First-principles data

At the r2SCAN meta-GGA level, Mg2Cu3Zn [P63/mmc, No. 194] shows a shear modulus μ of 46 GPa and an E of 119 GPa. At the r2SCAN meta-GGA level, K3NaW2O8 [C2/c, No. 15] shows an atomic volume of 17.0 Å³ per atom. As measured, it has a volume of 17.39 Å³/atom (293 K, diffraction). According to the study of a defect in DD-RSH-CAM (with r2SCAN+rVV10's lattice and size correction), N vacancy in CdSiN2 [Pna21] has a DD-RSH-CAM depth of the defect's deepest level from the nearer band edge of 0.92 eV. According to r2SCAN+rVV10, Fe4GeC12O12S4 [P-1, No. 2] has a computed smallest direct band-gap energy Eg,dir of 2.57 eV. According to r2SCAN+rVV10, Ca5Ga2As6 [Pbam, No. 55] has a shear modulus μ of 39 GPa and an E of 95 GPa. At the r2SCAN meta-GGA level, CaMoN2 [P63/mmc, No. 194] (spin-paired calculation) shows a shear modulus μ of 163 GPa and an E of 396 GPa. At the HSE06 hybrid DFT level, NaBeSb [P63/mmc, No. 194] shows a computed band gap of 1.48 eV. According to r2SCAN meta-GGA, Pd3Ge [I4/mcm, No. 140] has an atomic volume of 14.9 Å³ per atom. At the DD-r2SCANH with spin-orbit coupling level, AgHg2GaS4 [I-42m] shows a computed band gap of 1.24 eV. According to DD-r2SCANH with spin-orbit coupling, SiAs4Se8 [F-43m, No. 216] has a computed band gap of 0.97 eV. According to r2SCAN+rVV10, the V_{Cd} (q = 0) defect in Cd6SiTe8 [F-43m, No. 216] has a net magnetic moment of the vacancy supercell relative to the pristine supercell of 0.00 μB. At the r2SCAN, Reuss's bound at 300 K level, rock salt tantalum(IV) carbide [Fm-3m, No. 225] shows a bulk modulus in the Reuss approximation at T = 300 K from the r2SCAN meta-GGA of 329.0 GPa. Experiment gives TaC (Fm-3m) a bulk modulus of 330 GPa.